Simulation summary

CdZn4Se4Te in R3m / WC (remark: doubtful: it includes the strain energy of another functional's geometry) / formation energy: -0.50 eV per atom
Au3Mg2Ba in #123 / PET-OMat-S (machine-learned potential) (remark: without LO-TO splitting) / highest zone-center phonon frequency: 222 cm⁻¹
Al2Cu in #139 / EAM (force field) / shear modulus (Hill average): 37.31 GPa / Young's modulus (Hill average): 99.73 GPa / elastic constant C11: 157.0 GPa / elastic constant C12: 65.04 GPa / elastic constant C13: 86.45 GPa / elastic constant C33: 125.6 GPa [observed: Al2Cu (I4/mcm): shear modulus 41.4 GPa (4.2 K, ultrasonic pulse-echo), Young's modulus 110 GPa]
SrGaSiH in P3m1, +2.4% biaxial strain in the (10-10) plane / PBEsol+D3 / volume: 18.5 Å³ per atom [observed: unstrained SrGaSiH (P3m1): volume 19.00 Å³/atom (diffraction)]
V2CuO6 in #2, +2% uniaxial strain along [001] / HISS / largest spin moment on one atom: 0.801 μB [observed: unstrained V2CuO6 (triclinic, P-1): ordered moment 0.72 μB (for Cu, 0 K, powder neutron diffraction with NMR extrapolation)]
CoNi3 in P-6m2, +1.5% biaxial strain in the (0001) plane / MEAM (force field) / volume: 11.2 Å³ per atom
RuCo2IrRh2Al6 in Pmm2, Pmm2 order with 17% unlike pairs / HSE06 / net magnetic moment: 0.11 μB per atom
ordered Pd2In0.5Ga2.5 in #8, +6.75% shear strain between [010] and [100] / PBEsol / density of states within about 0.2 eV of the Fermi level: 0.285 states/eV per atom / energy relative to the unstrained cell: 9.643 meV/atom / shear stress: 2.791 GPa